indium aluminum nitride InAl2N3 (P63mc), +2.25% shear strain between [1-100] and [0001] | PET-MAD-S 1.6+D3(BJ) (machine-learned potential) | energy relative to the unstrained cell: 1.465 meV/atom | shear stress: 1.727 GPa
L10 PtZn, -2% biaxial strain in the (001) plane | LDA (remark: doubtful) | mean in-plane stress, positive in tension: -4.748 GPa
europium copper phosphide EuCuP (P63/mmc) | LDA | calculated band gap: 0.00 eV
titanium tungsten arsenide TiWAs2 (Imm2), -0.5% biaxial strain in the (010) plane | PBEsol | lowest optical phonon at the zone centre (negative if imaginary): 139.8 cm⁻¹
SnCdO2 (P21/m) | SevenNet-l3i5+D3(BJ) (machine-learned potential) | energy of formation: -1.14 eV/atom
V2S5 (Pbam), at 10 GPa | PBEsol | net moment: 0.15 μB/atom
SnSi5C6 (Cm) | PET-OMAD-S+D3(BJ) (machine-learned potential) | energy of formation: -0.06 eV/atom
intermetallic Cd5Al3 (Amm2), -0.5% biaxial strain in the (001) plane | PBEsol | lattice constant a: 5.159 Å | lattice constant b: 5.651 Å | lattice constant c: 10.90 Å | density: 6.722 g/cm³ | mean distance to the nearest neighbour: 2.798 Å | shortest distance from Cd to its first shell of neighbours: 2.824 Å
gallium aluminum arsenide Ga2AlAs3 (I-4m2) | PBE | mean electron mass: 0.04 m_e
beta-Si3N4 (P63/m), +1.6% uniaxial strain along [0001] | PBE | mean transverse strain: -0.288 %
Sr2NiP2O8 (C2/m) | PBE+U | volume: 14.8 Å³/atom; vs lab value: Sr2NiP2O8 (P21/c): volume 13.19 Å³/atom (298 K, diffraction)
yttrium scandium tantalum oxide YScTa2O8 (C2) | PBE | density: 7.231 g/cm³ | mean distance to the nearest neighbour: 1.968 Å | lattice constant a: 6.901 Å | lattice constant b: 10.90 Å | lattice constant c: 5.031 Å | β of the conventional cell: 130.8 °
MgGeO3 (R-3), on the lattice of MgSnO3 | rigid-ion Morse (force field) | shear modulus (Hill average): 36.79 GPa | Young's modulus (Hill average): 95.28 GPa | elastic constant C11: 192.5 GPa | elastic constant C12: 89.26 GPa | elastic constant C13: 3.33 GPa | elastic constant C33: 149.7 GPa
ruthenium telluride RuTe2 (Pa-3), +1% biaxial strain in the (001) plane | PBE (remark: without LO-TO splitting) | top optical phonon: 219 cm-1; vs lab value: unstrained RuTe2 (Pa-3): highest zone-centre phonon 247 cm⁻¹ (single crystal, 80 K, far-infrared reflectance peak)
intermetallic Fe13Ni3 (P4/mmm) | PBE | net moment: 2.21 μB/atom
intermetallic RhCo (P-3m1) | PBE | lattice constant a: 2.653 Å | lattice constant c: 8.388 Å | density: 10.51 g/cm³ | mean distance to the nearest neighbour: 2.522 Å
Hg4STe2Se (Pmm2) | Stillinger-Weber (force field) (remark: without LO-TO splitting) | top optical phonon: 328 cm-1
Ga3Al2As2Sb3 (Imm2) | HSE06@PBE | calculated smallest direct gap: 0.999 eV
intermetallic RuCoAl2 (I4/mmm), +2% uniaxial strain along [100] | revPBE (remark: doubtful) | density of states within about 0.2 eV of the Fermi level: 0.507 states/eV per atom
tantalum tungsten titanium silicide Ta2WTiSi4 (Pmm2) | r2SCAN | calculated band gap: 0.00 eV
AgZr2 (I4/mmm) | MACE-MPA-0 (machine-learned potential) | volume: 21.5 Å³/atom; vs lab value: volume 21.08 Å³/atom (diffraction)
high quartz (SiO2) | PBEsol | calculated band gap: 5.56 eV; vs lab value: SiO2 (quartz, P3121): band gap 9.0 eV (approximate)
yttrium scandium nitride YSc2N3 (P-3m1) | PBEsol | energy of formation: -1.95 eV/atom
silver copper antimonide Ag5CuSb2 (Pmm2) | PET-MAD-S 1.6 (machine-learned potential) | volume: 18.7 Å³/atom
rocksalt ScS | PBEsol | bulk modulus: 112 GPa
FeYAsS (P4/nmm), spins alternating (110) planes | SCAN | net moment: 0.00 μB/atom
magnesium copper titanium oxide MgCu2TiO4 (C2/m), +2% biaxial strain in the (100) plane | PBE (remark: doubtful) | hole mass (harmonic mean over directions): 3.685 m_e
MgSiN2 (R3m) | PET-OMAD-S (machine-learned potential) | volume: 10.9 Å³/atom
cubic perovskite PbHfO3 | PBE | mean electron mass: 0.28 m_e
lithium zinc tin hydride Li2ZnSnH8 (P-1), at 5 GPa | PBE0 | calculated band gap: 3.09 eV
barium titanium tin oxide Ba2TiSnO6 (P4/mmm), +2% biaxial strain in the (110) plane, other dimensions held | PBEsol (remark: doubtful) | hole mass (harmonic mean over directions): 1.156 m_e
SrMg2N2 (P-3m1), -3.6% biaxial strain in the (0001) plane | r2SCAN | calculated band gap: 2.30 eV